Computed values

formula  space group  case  functional  remark  result  experimental value
Au3InBi  P2/m  under biaxial strain of -1% in the (001) plane  DFT-PBEsol  -  volume 22 Å³ per atom  -
Pb2P2S7  C2  -1% axial strain in the [001] direction  DFT-PBEsol  -  calculated band gap 1.6 eV  -
Si2GeN4  P21/m  -  HSE06@PBE  -  calculated band gap 5.2 eV  -
YSc4GaN6  Cmmm  -  r2SCAN+rVV10  -  formation energy -1.8 eV per atom  -
CdSnS2  R-3m  -  PET-OMat-S (machine-learned potential)  -  volume 23 Å³ per atom  -
triiron aluminide  Fm-3m  -  DFT-PBE  -  volume 12 Å³ per atom  -
ordered Cd0.5Zn0.5Se0.5Te0.5  R3m  +1.5% strain along the [1-100] axis, no transverse cell relaxation  PET-MAD-S 1.6 (machine-learned potential)  -  energy relative to the unstrained cell 1.425 meV/atom; uniaxial stress, positive in tension 1.085 GPa  -
NbMoCo4  F-43m  +3% uniaxial strain along [111], other dimensions held  PW91  -  density of states within about 0.2 eV of the Fermi level 1.789 states/eV per atom  -
ordered W0.5Mo0.5S1.5Se0.5  P3m1  under biaxial strain of +1% in the (0001) plane  PBE+D3(BJ)  -  calculated smallest direct gap 1.481 eV  -
barium copper sulfur fluoride  P4/nmm  lattice parameters set to BaCuSeF values  WC  -  mean electron effective mass 0.47 electron masses  -
ordered In0.5Ga0.25Al0.25Sb0.25As0.75  Pmm2  +2% axial strain in the [010] direction  PET-OMAD-S (machine-learned potential)  -  volume 27 Å³ per atom  -
BaTaAu4Al4  P4mm  -  PET-OMat-S (machine-learned potential)  -  bulk modulus 81 GPa  -
ordered Mg0.25Hg0.25Zn0.5O  Pm  -  DFT-PBEsol  -  volume 13 Å³ per atom  -
Sc5GaN6  P2/m  lattice parameters set to Sc5InN6 values  HSE03  -  calculated band gap 1.2 eV  -
Ti2GeO6  C2  -  rigid-ion Morse (force field)  doubtful  lowest optical phonon at the zone centre (negative if imaginary) 13.84 cm⁻¹  -
Ba2LaRuO6  P-1  +1% uniaxial strain along [100]  DFT-PBEsol  -  largest spin moment on one atom 1.948 μB; energy relative to the unstrained cell 0.061 meV/atom; uniaxial stress, positive in tension 0.198 GPa  unstrained Ba2LaRuO6 (P-1): ordered moment 1.96 μB (powder, for Ru, neutron diffraction)